First-principles data

According to r2SCAN, a neutral Ba vacancy in BaPdP (P-6m2) (24-atom cell) (remark: doubtful) has a D(E) averaged from about 0.4 eV below to about 0.4 eV above EF of 0.670 states/eV per atom. According to HISS, a (110)-oriented HfMoO4 surface (I4_1/amd) (5.3 Å film) has an electron affinity (EA) of 2.20 eV. According to PBEsol, a Cl dopant on an O site (ClO) in lanthanum yttriate (LaYO3) (P-6m2) (1 in 18) has a calculated largest spacing between adjacent energy levels near the Fermi level of 1.832 eV and a calculated HOMO-LUMO gap of 0.000 eV. At the r2SCAN level, a neutral Ag-on-Sc antisite (AgSc) (14-fold site) in Sc4Ag2ZnAl (R-3m) (32-atom cell) shows a D(E) averaged from about 0.4 eV below to about 0.4 eV above EF of 0.731 states/eV per atom. At the PET-OMat-S (machine-learned potential) level, a (110)-oriented Pb2CdSSe2 surface (I4mm) (11.9 Å film) shows a surface energy γ of 0.10 J/m². At the r2SCAN level, Mn substituting for Mo in WMoSn (I4/mmm) (1 in 10) shows a unit cell dimension a of 3.183 angstrom, a cell parameter along the c axis of 21.93 angstrom, a doped-site bond distance d_avg, averaged over the 13 nearest neighbours of 2.889 angstrom and a relative change in mean atomic volume of -1.018 %. At the optB88-vdW level, beta-molybdenum digermanide shows a D(E) averaged from about 0.4 eV below to about 0.4 eV above EF of 0.291 states/eV per atom. At the PBEsol+SOC level, a neutral Si vacancy in U4Re7Si6 (Im-3m) (34-atom cell) shows a D(E) averaged from about 0.4 eV below to about 0.4 eV above EF of 1.036 states/eV per atom. At the PBEsol level, a Pt dopant on an In site (PtIn) in wolframite indium orthotantalate (P2/c) (12.5% Pt) shows a calculated HOMO-LUMO gap of 0.497 eV. At the EV93 level, Fe substituting for Mo (site 1 of 3) in WMo3S6Te2 (P3m1) (1 in 9) shows a total spin moment ms of the cell of 2.013 μB and a largest local magnetic moment (spin contribution) of 1.454 μB. At the HLE16 level, Ga4PAs3 (P-4m2) shows a calculated largest spacing between adjacent energy levels near the Fermi level of 1.084 eV and a calculated HOMO-LUMO gap of 1.084 eV. Experiment gives Ga4PAs3 (alloy, F-43m) a band gap of 1.72 eV (film, photoluminescence). At the SOGGA level, Ru3Rh2CoAl6 (C2/m) (remark: doubtful: the average over energy may be far from the value at the Fermi level itself, and can even change the other way) shows a D(E) averaged from about 0.4 eV below to about 0.4 eV above EF of 0.505 states/eV per atom. At the LDA (VWN) level, Au3Cu (I4/mmm) (remark: doubtful) shows a D(E) averaged from about 0.2 eV below to about 0.2 eV above EF of 0.259 states/eV per atom. At the HSE06 level, a neutral Se vacancy (VSe) (site 4 of 4) in ZnIn3AsSe4 (P1) (36-atom cell) shows a mean radial displacement of the defect's first coordination shell (positive outward) of -0.077 angstrom and a maximum displacement of a host atom from its unrelaxed position of 0.651 angstrom. According to PET-OMAD-S (machine-learned potential), Tl3InTe2 (Cm) has a bulk modulus K of 22 GPa. At the HSE06 level, a Mn dopant on an Ir site (MnIr) in D019 MoIr3 (1 in 18) shows an energy of substitution of 1.88 eV. At the HSE06 level, a (11-20)-oriented Al3B2As5 surface (R3m) (7.5 Å film) shows a calculated band gap of 1.42 eV. At the r2SCAN level, a (010)-oriented Rb2PdO2 surface (Cmc2_1) (5.6 Å film) shows an electron affinity (EA) of 0.39 eV. According to rMS-RPBEl, Sn substituting for Tl in Hf2TlC (P63/mmc) (1 in 8) (remark: doubtful: it includes the strain energy of another functional's geometry) has an energy of substitution of -0.67 eV. At the HISS level, a (100)-oriented MgTl2SiTe4 surface (I-42m) (8.3 Å film) shows an E_vac − E_VBM of 6.16 eV. At the r2SCAN level, Co5Al6 (Immm) shows a mass density of 5.696 g/cm³, an avg. NN distance rNN of 2.423 angstrom, a unit cell dimension a of 3.999 angstrom, a b of 5.559 angstrom, a cell parameter along the c axis of 11.97 angstrom and an average bond length from Al to its 12 closest atoms of 2.603 angstrom. At the N12 level, HfTi3Al2 (P-3m1) shows a D(E) averaged from about 0.4 eV below to about 0.4 eV above EF of 1.046 states/eV per atom. According to HSEsol, a (010)-oriented Mg3HfTi2N6 surface (C2/m) (9.2 Å film) (remark: doubtful: it includes the strain energy of another functional's geometry) has a surface energy γ of 2.61 J/m². At the PBEsol level, TiMnO4 (P2/c) (remark: not the ground state) shows a mh* (harmonic average over directions) of 1.784 m0, a Voigt–Reuss–Hill shear modulus of 111.4 GPa, an E_VRH of 287.9 GPa, a largest local magnetic moment (spin contribution) of 2.456 μB, a Poisson's ratio (Voigt–Reuss–Hill average) of 0.292 and an aggregate compressional wave velocity VP of 8.863 km s⁻¹.